First-principles data

According to HISS, HfRh2Zn in Fm-3m (on the lattice of HfAu2Zn) has a density of states N(E) averaged over approximately EF ± 0.2 eV of 0.156 states/eV per atom and an avg. Fermi velocity vF of 4.908 10⁵ m/s.
At the MACE-MPA-0 (machine-learned potential) level, MgIn2SeSTe2 in P1 shows an elastic Debye temperature θD of 178.1 K.
At the GAM level, divanadium trisulfide in R-3c, No. 167 (P = 4 GPa) shows a volume per atom of 15 Å^3/atom.
According to r2SCAN, CaMnS2O8 in C2/m, No. 12 (remark: doubtful) has a hole effective mass (harmonic mean over directions) of 3.656 m₀.
At the r2SCAN level, In2Ga3As4Bi in I-4m2, No. 119 shows a calculated energy gap of 0.0 eV.
As measured, unstrained TaNi3 (D022, I4/mmm) has a = 3.627, c = 7.455 Å. At the r2SCAN level, D022 TaNi3 in I4/mmm, No. 139 (-3.6% (001) biaxial strain) shows an a-axis length of 3.470 Å, a lattice constant c of 7.685 Å, a mass density of 12.82 g/cm3, an avg. NN distance rNN of 2.453 Å, a min. Ta–1NN distance of 2.453 Å and a maximum first-shell bond length around tantalum of 2.589 Å.
At the PBEsol+SOC level, CaMgNi4 in F-43m shows a density of states N(E) averaged over approximately EF ± 0.2 eV of 1.075 states/eV per atom.
According to HISS, Ca6S5Se in C2/m, No. 12 (P = 6 GPa) has a calculated energy gap of 3.6 eV.
According to HSE06, ordered Cs0.5K0.5S in Imm2, No. 44 has a calculated energy gap of 2.8 eV.
According to LDA, CdAl4P4Te in R3m, No. 160 (uniaxial [11-20] strain of +1%) has an energy difference ΔE with respect to the unstrained lattice of 0.731 meV/atom and an applied uniaxial stress (σ > 0 for tension) of 1.044 GPa.
When SiC (3-layer polytype, F-43m) is measured, the highest zone-centre phonon is 795 cm⁻¹ (Raman). According to LDA, carborundum in P3m1, No. 156 (remark: without LO-TO splitting) has a top zone-centre optical mode of 932 cm⁻¹.
At the r2SCAN level, LiMg3La2Pd4 in C222, No. 21 shows a Li–neighbour distance averaged over the 8 closest atoms of 2.805 Å.
At the PET-OMat-S (machine-learned potential) level, ordered Ti2Mo0.5W0.5Al3 in C2/m, No. 12 (+1.6% axial strain along [010] at fixed cross-section) shows an energy difference ΔE with respect to the unstrained lattice of 2.628 meV/atom and an applied uniaxial stress (σ > 0 for tension) of 3.274 GPa.
At the PBEsol level, AgBaAs in P-6m2, No. 187 shows a ΔEf of -0.8 eV per atom.
According to HISS, CdY2Ag in P4/mmm, No. 123 (+1.2% (001) biaxial strain) (remark: without LO-TO splitting) has a top zone-centre optical mode of 152 cm⁻¹.
In experiments on Mo3Si (Pm-3n), the band gap is 0 eV (a metal, no gap). According to PBEsol+DMFT, A15 trimolybdenum silicide in Pm-3n, No. 223 has a calculated energy gap of 0.0 eV.
According to r2SCAN, RbK2Ag3Sb2 in R-3m, No. 166 has a volume per atom of 32 Å^3/atom.
In the lab, GeTe2 (phase not stated) shows an optical gap of 0.84 eV (film, annealed at 80 °C, partly crystallised, Tauc plot). At the r2SCAN+rVV10 level, germanium ditelluride in P-3m1, No. 164 (in the SiTe2 lattice) shows a calculated energy gap of 0.0 eV.
At the WC level, WNi2Al in P63/mmc, No. 194 shows a ΔEf of -0.2 eV per atom.
At the OFR2 level, ZrAuZn4 in P6/mmm, No. 191 shows a density of states N(E) averaged over approximately EF ± 0.2 eV of 0.396 states/eV per atom.
At the HSE06 level, ScSb2S4Br in C2/m, No. 12 shows a ΔEf of -0.9 eV per atom.
According to r2SCAN+SOC, ordered CaLaAl0.5Ga1.5Si2 in Cm, No. 8 (remark: doubtful: it includes the strain energy of another functional's geometry) has a ΔE_mix vs. P-3m1 CaLaAl2Si2 and P-3m1 CaLaGa2Si2 of 1.065 meV/atom.
At the r2SCAN level, AgMnCdAlO4 in I-4, No. 82 shows a ΔEf of -1.8 eV per atom.
At the r2SCAN level, Y2Se3 in C2/c (remark: doubtful) shows an effective mass of electrons of 0.40 m₀.
At the PBEsol level, Nb2NiAl3 in R-3m, No. 166 shows an elastic tensor component C33 of 317.3 GPa, an elastic tensor component C44 of 110.6 GPa, a polycrystalline Poisson's ratio ν (Hill average) of 0.226, a longitudinal wave velocity of the polycrystalline aggregate of 7.194 km/s, a vt (polycrystal) of 4.279 km/s and an elastic Debye temperature θD of 576.6 K.
According to BEEF-vdW, ordered CsMg0.5Cd0.5As in P-4m2, No. 115 has an elastic tensor component C13 of 9.14 GPa, an elastic tensor component C33 of 16.46 GPa, an elastic tensor component C44 of 9.15 GPa, a polycrystalline Poisson's ratio ν (Hill average) of 0.202, a longitudinal wave velocity of the polycrystalline aggregate of 2.668 km/s and a vt (polycrystal) of 1.631 km/s.
At the SevenNet-l3i5 (machine-learned potential) level, Sc2O2Se in P-3m1, No. 164 (uniaxial [0001] strain of -1%) shows a min. optical phonon freq. at Γ (imag. as negative) of 117.8 cm⁻¹.
According to r2SCAN, CsY2TlSe4 in P-6m2, No. 187 (uniaxial [0001] strain of -0.5%) has an a-axis length of 4.208 Å, a lattice constant c of 16.03 Å, a mass density of 5.613 g/cm3, an avg. NN distance rNN of 3.028 Å, a min. Tl–1NN distance of 3.330 Å and a maximum first-shell bond length around thallium of 3.330 Å.
At the HSE03 level, MgBeGeSiAs4 in I-4, No. 82 shows a min. optical phonon freq. at Γ (imag. as negative) of 94.35 cm⁻¹.
At the r2SCAN+D3(BJ) level, MoNb5N6 in P-62m shows a density of states N(E) averaged over approximately EF ± 0.4 eV of 0.190 states/eV per atom.
According to M06-2X, Ga2Al4P3Bi3 in P-4m2, No. 115 has a calculated direct gap Eg,dir of 2.675 eV.
At the WC level, ordered SrAuP0.5As0.5 in P-6m2, No. 187 shows a volume per atom of 24 Å^3/atom.